{"formula": "orthorhombic beryllium silicon nitride", "sg": "Pna21, no. 33", "case": "(320) surface plane", "xc": "DFT (r2SCAN)", "remark": "may be polar", "surface energy [J/m^2]": 2.80}
{"formula": "ordered InSb0.5P0.5", "sg": "I-42d, no. 122", "xc": "Boltzmann equation in r²SCAN+rVV10", "off-diagonal fraction κOD/κL at 300 K (BTE, r2SCAN) [%]": 0.90, "r2SCAN Boltzmann-transport lattice thermal conductivity anisotropy (highest/lowest direction) at 300 K": 1.06, "worst-direction phonon thermal conductivity kph at 300 K (Boltzmann transport, r2SCAN) [W/mK]": 12.81, "average frequency-normalised phonon linewidth at 300 K (Boltzmann transport, r2SCAN) [%]": 0.71, "mean phonon thermal conductivity κph at 300 K calculated using r2SCAN with van der Waals corrections [W/mK]": 13.32}
{"formula": "B2 CoHf", "experiment": "formation enthalpy = -95 kJ/mol, or -0.4923 eV/atom (experimental value quoted from Guo and Kleppa)", "xc": "r²SCAN+rVV10", "formation enthalpy [eV atom⁻¹]": -0.42}
{"formula": "lanthanum nickel iodide La4NiI3", "sg": "P-6m2, no. 187", "xc": "DFT (r2SCAN)", "V/N [Å^3/atom]": 32.0}
{"formula": "Ca2AgSc2Ge2O12As", "sg": "I41/acd, no. 142", "xc": "DFT (r2SCAN)", "formation enthalpy [eV atom⁻¹]": -2.54}
{"formula": "AcAs", "sg": "Fm-3m", "xc": "r²SCANh", "calculated Eg [eV]": 0.70}
{"formula": "ZnAg2SiTe4", "sg": "I-42m, no. 121", "case": "temperature: 300", "xc": "DFT (r2SCAN)", "r2SCAN Boltzmann-transport lattice thermal conductivity κl along the best-conducting direction at 300 K [W/mK]": 1.57, "direction-averaged phonon thermal conductivity of the isotopically pure crystal at 300 K from the Boltzmann transport equation with r2SCAN [W/mK]": 1.43, "relative weight of four-phonon processes in the scattering of heat-conducting phonons at 300 K (r2SCAN Boltzmann transport) [%]": 21.3, "phonon mean free path at 50% cumulative lattice thermal conductivity at 300 K (BTE, r2SCAN) [nm]": 29.4, "κph,a (300 K, r2SCAN BTE) [W/mK]": 1.57, "lattice thermal conductivity along the b axis at 300 K (BTE, r2SCAN) [W/mK]": 1.57}
{"formula": "magnesium niobium oxide MgNb2O4", "sg": "Pnnm, no. 58", "case": "(110) surface plane", "xc": "r²SCAN+rVV10", "surface energy [J/m^2]": 2.07}
{"formula": "C15 Os2La", "sg": "Fd-3m, no. 227", "xc": "DFT (r2SCAN)", "theoretical density [g/cm^3]": 14.98, "atomization energy per atom [eV atom⁻¹]": 6.70, "N(EF) [per eV per atom]": 1.07}
{"formula": "layered perovskite lanthanum dititanate", "sg": "P21, no. 4", "case": "gap: HSE06, wavelength: 193, period: 100, width: 30, height: 150", "xc": "r²SCAN with the gap of HSE06, with independent particles", "index of refraction of the film at 193 nm": 2.36, "film k at 193 nm": 1.20}
{"formula": "ordered Hf1.5Ti0.5Ni", "sg": "Fd-3m, no. 227", "case": "(111) surface plane, ISPIN = 1", "xc": "DFT (r2SCAN)", "surface energy [J/m^2]": 2.15}
{"formula": "SnGaAsO6", "sg": "P312, no. 149", "case": "(2-1-12) surface plane", "xc": "DFT (r2SCAN)", "surface energy [J/m^2]": 1.43}
{"formula": "ScSbO3", "sg": "R-3, no. 148", "xc": "hybrid DFT (HSE06)", "formation enthalpy [eV atom⁻¹]": -2.49}
{"formula": "Ge17Se3", "sg": "Pmma, no. 51", "case": "(001) surface plane", "xc": "DFT (r2SCAN)", "surface energy [J/m^2]": 0.27}
{"formula": "ordered Mg1.5Cd0.5Zn2Si3As6S", "sg": "R3, no. 146", "xc": "r²SCANh", "calculated Eg [eV]": 2.21}
{"formula": "chromium niobium vanadium oxide CrNbVO6", "sg": "P312, no. 149", "xc": "r²SCANh", "formation enthalpy [eV atom⁻¹]": -2.70}